Simulation summary

ellisite (Tl3AsS3)
functional: r2SCAN
mean atomic volume: 27.6 Å³/atom
experiment: volume = 26.41 Å³/atom (diffraction)

TaNi2Ge3 (space group #123)
functional: HSE06
mean atomic volume: 13.9 Å³/atom

Nb5Tl (space group #65)
functional: PET-OMat-S (machine-learned potential)
mean atomic volume: 19.0 Å³/atom

K4Ag2SbBi (space group #38)
functional: PBEsol+U
mean atomic volume: 33.9 Å³/atom

InSb5Te9 (space group #157)
functional: rev-vdW-DF2
mean atomic volume: 33.1 Å³/atom

Au5CuSn6 (space group #162)
functional: r2SCAN
mean atomic volume: 22.2 Å³/atom

PtS (space group #131)
functional: PET-OMat-S (machine-learned potential)
mean atomic volume: 19.0 Å³/atom
experiment: volume = 18.36 Å³/atom (diffraction)

LaScNi2Ga2 (space group #164)
functional: PET-OMat-S (machine-learned potential)
mean atomic volume: 18.5 Å³/atom

ReAu5 (space group #38)
functional: HSE06
remark: doubtful
mean atomic volume: 17.3 Å³/atom

YZnAsO (space group #166)
functional: HSE06
mean atomic volume: 17.5 Å³/atom

La3Ti2N6 (space group I4/mmm)
functional: SevenNet-0 (machine-learned potential)
mean atomic volume: 14.7 Å³/atom

Ti2CoPd (space group #65)
functional: r2SCAN+rVV10
mean atomic volume: 13.9 Å³/atom